{"formula": "(CO2)(TeF6)", "sg": "P2/m", "xc": "r2SCAN+rVV10", "average volume per atom [A^3/atom]": 13.8}
{"formula": "cubic CaSiO3 perovskite", "sg": "Pm-3m", "xc": "DFT-PBEsol", "average volume per atom [A^3/atom]": 9.1, "observed": "CaSiO3 (P-1): volume = 12.18 Å³/atom (diffraction)"}
{"formula": "aluminum vanadium oxide Al2V4O13", "sg": "C2/m", "xc": "DFT-HSE06", "average volume per atom [A^3/atom]": 11.5}
{"formula": "Pb4TiIr3O14", "sg": "R-3m", "xc": "DFT-r2SCAN", "average volume per atom [A^3/atom]": 12.4}
{"formula": "ScPd4Cd3", "sg": "I4/mmm", "xc": "DFT-r2SCAN", "average volume per atom [A^3/atom]": 17.0}
{"formula": "Ca-Y-Pt compound CaY4Pt3", "sg": "I4/mcm", "xc": "DFT-r2SCAN", "average volume per atom [A^3/atom]": 24.3}
{"formula": "AgAl2PSSe", "sg": "Cmc21", "xc": "DFT-HSE06", "average volume per atom [A^3/atom]": 22.1}
{"formula": "cesium nickel tin telluride CsNi25Sn5Te10", "sg": "P4/m", "xc": "r2SCAN+rVV10", "average volume per atom [A^3/atom]": 20.5}
{"formula": "LaNiO3", "sg": "R-3c", "xc": "DFT-r2SCAN", "average volume per atom [A^3/atom]": 11.3, "observed": "volume = 11.25 Å³/atom (diffraction)"}
{"formula": "yttrium nickel rhodium antimonide Y2NiRhSb2", "sg": "I-42d", "xc": "DFT-r2SCAN", "average volume per atom [A^3/atom]": 22.2}
{"formula": "Ag2GeS3", "sg": "P21/c", "xc": "r2SCAN+rVV10", "average volume per atom [A^3/atom]": 22.4, "observed": "Ag2GeS3 (Cmc21): volume = 22.06 Å³/atom (diffraction)"}
{"formula": "manganese aluminum boride MnAl2B", "sg": "Pmmn", "xc": "DFT-r2SCAN", "average volume per atom [A^3/atom]": 12.0}
{"formula": "CaCu16Be7SnSi7Te32", "sg": "P-42m", "xc": "HSEsol", "average volume per atom [A^3/atom]": 25.2}
{"formula": "HfKN5OSr2Ti2", "sg": "P4/nmm", "xc": "DFT-r2SCAN", "average volume per atom [A^3/atom]": 15.3}
{"formula": "Ni8Cu6Zn", "sg": "P-3m1", "xc": "DFT-r2SCAN", "average volume per atom [A^3/atom]": 11.0}
{"formula": "Cu3AsS4", "sg": "P-43m", "xc": "HSE06+D3", "average volume per atom [A^3/atom]": 17.6, "observed": "Cu3AsS4 (Pmn21): volume = 18.37 Å³/atom (diffraction)"}